DFT results

According to PBE, rutile GeO₂ (No. 136) has a unit-cell parameter a of 4.489 Å, a c of 2.906 Å, a ρ_calc of 5.933 g/cm³, an average nearest-neighbor distance ⟨d_NN⟩ of 1.900 Å, a shortest Ge nearest-neighbour distance of 1.900 Å and a longest Ge bond length in the first coordination shell of 1.950 Å. In experiments on it, a = 4.396 Å (298 K, X-ray powder diffraction) and the density is 6.24 g/cm³ (tetragonal). According to r2SCAN, CeYNi6B4 (P6/mmm) has an electronic density of states near the Fermi level (within about 0.4 eV) of 0.710 states/eV per atom, a spin polarization near the Fermi level of 23.19 % and a highest spin magnetic moment among all atomic sites of 0.664 μ_B. According to PET-OMAD-S (machine-learned potential), the yttrium gallium aluminum nitride YGaAl₂N₄ (No. 111) (+0.5% [001] uniaxial strain) has a mean atomic volume of 12.4 Å³ per atom. According to r2SCAN, w-BN (-3% [0001] uniaxial strain) has a lowest Γ-point phonon frequency excluding acoustic modes (imaginary reported as negative) of 489.5 cm-1 and an average high-frequency dielectric constant of 4.431. Measurements on unstrained BN (F-43m) find an electronic permittivity of 4.46. At the LDA level, the scandium gallium aluminum nitride ScGa₂AlN₄ (No. 35) (remark: doubtful: it includes the strain energy of another functional's geometry) shows a ΔE vs. P4mm order of -14.34 meV per atom. According to MACE-MPA-0 (machine-learned potential), PbSi₂Ge₃ (No. 20) has a Voigt–Reuss–Hill shear modulus of 23.70 GPa, a Hill-averaged Young's modulus of 61.95 GPa, an ω_max(Γ) of the simulation cell of 292.2 cm-1 and a ΔE vs. I4̄m2 order of 8.853 meV per atom. At the SevenNet-0 (machine-learned potential) level, Ba₂Hf₂O₅S (No. 139) (-1.5% [110] uniaxial strain) shows a mean atomic volume of 16.3 Å³ per atom. At the PBEsol level, Ga2Al2AsSb3 (R3m) shows an elastic stiffness coefficient c44 of 26.41 GPa. At the MACE-MPA-0 (machine-learned potential) level, ordered Al₀.₅Ga₀.₅As (No. 216) shows a ΔE vs. P4̄m2 order of 0.797 meV per atom. According to MACE-MPA-0 (machine-learned potential), the strontium calcium hafnium oxide SrCaHf₂O₆ (No. 121) has a lowest Γ-point phonon frequency excluding acoustic modes (imaginary reported as negative) of -127.2 cm-1. According to PBE, CsLiTa2O6 (Fm-3m) has a theoretical E_g of 2.12 eV. At the PBE level, GeSi₂O₆ (No. 5) shows a mean atomic volume of 13.7 Å³ per atom. At the PET-MAD-S 1.6 (machine-learned potential) level, ordered Ta₀.₂₅Nb₀.₇₅Bi (No. 25) shows a Voigt–Reuss–Hill shear modulus of 63.60 GPa and a Hill-averaged Young's modulus of 162.6 GPa. According to TPSS, the vanadium hafnium niobium oxide VHf₂NbO₈ (No. 82) (in the AlHf₂NbO₈ lattice) has a total magnetic moment per atom of 0.17 μB/atom. At the PBEsol level, hcp Cu (No. 194) (+2.25% biaxial strain in (101̄0), no Poisson relaxation) shows an electronic density of states near the Fermi level (within about 0.2 eV) of 0.333 states/eV per atom, an average band velocity magnitude at E_F of 9.625 10⁵ m/s, a strain-induced change in total energy of 11.43 meV per atom and a mean in-plane normal stress in the tension-positive convention of 7.178 GPa. At the LDA level, the gallium aluminum phosphide GaAl₂P₃ (No. 156) shows a hole effective mass (harmonic mean over directions) of 0.342 m₀.